* Ti4MoAl3 (Cm, no. 8), point defect v_Ti^× (next to 2 Al, 2 Mo and 8 Ti), 32-site supercell: DFT (PBEsol) density of states within about 0.4 eV of the Fermi level 0.942 states/eV per atom
* hcp Rb (P63/mmc, no. 194), point defect Rb_i^×, 36-atom simulation cell, with respect to the elemental phases: MACE-MPA-0 (machine-learned potential) formation energy 0.58 eV
* Mg2Pb3S3Se2 (R3m, no. 160): AM05 (remark: doubtful: it includes the strain energy of another functional's geometry) formation energy -0.85 eV/atom
* Be7FeCu8 (Fd-3m, no. 227), widely separated impurity pair: DFT (LDA) density of states within about 0.4 eV of the Fermi level 0.412 states/eV per atom, spin polarisation near the Fermi level -32.89 %, net spin moment of the cell 3.07 μB, largest spin moment on one atom 1.622 μB
* YTi2Al4 (I4/mmm), (100) surface, 3.4 Å film: DFT (r2SCAN) mean distance to the nearest neighbour 2.635 Å, distance between the film's outermost nuclei 2.655 Å, shortest distance between two atoms 2.386 Å
* Li2ZnSiSeSTe2 (P1, no. 1): DFT (PBEsol) mean distance from S to its 4 nearest neighbours 2.326 Å
* Co6Ga5Ge (Cmmm, no. 65), (010)-oriented surface, slab thickness = 6.0 Å: DFT (r2SCAN) density of states within about 0.2 eV of the Fermi level 0.547 states/eV per atom, spin polarisation near the Fermi level -14.70 %, largest spin moment on one atom 0.836 μB
* LaYO3 (C2/m): MS-PBEl (remark: doubtful: it includes the strain energy of another functional's geometry) energy of mixing from La2O3 and Y2O3 in the P-3m1 structure 22.93 meV/atom
* CrIr (Cmmm, no. 65), (100)-oriented surface, slab thickness = 5.7 Å: DFT (r2SCAN) (remark: doubtful) density of states within about 0.2 eV of the Fermi level 0.784 states/eV per atom, spin polarisation near the Fermi level -4.92 %, largest spin moment on one atom 3.151 μB
* ZrTaAg (P4/nmm, no. 129): DFT (PBEsol) formation energy -0.07 eV/atom
* ordered RuGe0.2Si0.8 (P4/mmm, no. 123), (110)-oriented surface, slab thickness = 6.2 Å: DFT (r2SCAN) calculated band gap 0.00 eV
* ordered Sc3Hf0.5Zr0.5 (Pmm2, no. 25): hybrid DFT (HSE06) formation energy 0.00 eV/atom
* Ga3PAs2 (Cmc21): DFT (r2SCAN) formation energy -0.46 eV/atom
* CrFe3Co8 (Cm): DFT (PBEsol) (remark: doubtful) mean distance from Cr to its 12 nearest neighbours 2.454 Å, mean distance from Fe to its 12 nearest neighbours 2.456 Å
* CaFe2SiP, (100) film, about 8 Å thick: DFT (r2SCAN) magnetic moment 0.91 μB/atom
* NaFeP (P4/nmm, no. 129): DFT (PBEsol) lattice constant a 3.751 Å, lattice constant c 6.699 Å, density 3.869 g/cm³, mean distance to the nearest neighbour 2.434 Å, shortest distance between two atoms 2.192 Å
* CsKTaBr4I2 (I-4m2, no. 119): vdW-DF2 density of states within about 0.4 eV of the Fermi level 0.784 states/eV per atom
* ordered Mg0.25Cd0.25Zn0.5Se (Cm, no. 8), point defect Sb_Se (next to 1 Cd, 1 Mg and 2 Zn), on 1 of 16 sublattice sites: BLYP+D3 (remark: doubtful: it includes the strain energy of another functional's geometry) substitution energy 2.81 eV
* NbW3Se7Te (P3m1, no. 156): r2SCAN+rVV10 density of states within about 0.4 eV of the Fermi level 0.264 states/eV per atom
* Sc2GaAlN4 (Pm), neutral Al interstitial, 32-atom cell, from the pure elements: hybrid DFT (HSE06) (remark: doubtful: it includes the strain energy of another functional's geometry) formation energy 4.00 eV
* TiRh2Al (I4/mmm, no. 139): PET-MAD-S 1.6 (machine-learned potential) lowest optical phonon at the zone centre (negative if imaginary) 115.4 cm⁻¹
* ordered Hg0.5Zn0.5S0.75Te0.25 (Pm, no. 6), point defect P_S (site 3 of 6), on 1 of 12 sublattice sites: r2SCAN+SOC (remark: doubtful: it includes the strain energy of another functional's geometry) substitution energy 0.99 eV
* ordered In0.375Ga0.125Al0.5N (P3m1, no. 156), point defect Ga_i^×, 48-site supercell: DFT (r2SCAN) largest shift of a host atom 0.710 Å
* Fe5Ni6Si (C2/m, no. 12), point defect v_Fe^× (next to 3 Fe, 8 Ni and 1 Si), 24-atom simulation cell, with respect to the elemental phases: hybrid DFT (HSE06) (remark: doubtful: it includes the strain energy of another functional's geometry) formation energy 1.47 eV
* ordered Cd0.8Hg0.2Se (I-4m2, no. 119), (100)-oriented surface, slab thickness = 6.5 Å: HSEsol calculated band gap 1.98 eV
* Mg3YNi8 (R3m, no. 160): r2SCAN+rVV10 density of states within about 0.4 eV of the Fermi level 0.867 states/eV per atom
* Ti5Mo3C2N2 (C2, no. 5), point defect v_N^×, 36-atom simulation cell, with respect to the elemental phases: hybrid DFT (HSE06) (remark: doubtful: it includes the strain energy of another functional's geometry) formation energy 3.75 eV
* TiO$_2$-II (Pbcn, orthorhombic), substitutional K on the Ti site, 1 of 8 replaced: r2SCAN+D3(BJ)-ATM (remark: doubtful) calculated widest gap near the Fermi level 1.290 eV [expt.: TiO2 (Pbcn): optical gap = 3.18 eV (nanostructure, roughly, taken as an indirect gap, at an unstated temperature, by EELS and diffuse reflectance, on a nanocrystalline powder)]
* Sr3Si2As4 (C2/c, no. 15), (001)-oriented surface, slab thickness = 12.4 Å: mBEEF (remark: doubtful: it includes the strain energy of another functional's geometry) surface energy 0.43 J/m2
* Ta3W2Mo (Cmmm, no. 65), (010)-oriented surface, slab thickness = 13.6 Å: DFT (r2SCAN) density of states within about 0.2 eV of the Fermi level 0.796 states/eV per atom
* hexagonal WSi2, point defect Au_W, on 1 of 9 sublattice sites: DFT (r2SCAN) substitution energy 4.44 eV
* ordered Hf0.6Ti0.4C (Immm, no. 71), (010)-oriented surface, slab thickness = 6.8 Å: DFT (r2SCAN) mean distance to the nearest neighbour 2.206 Å, distance between the film's outermost nuclei 4.591 Å, shortest distance between two atoms 2.105 Å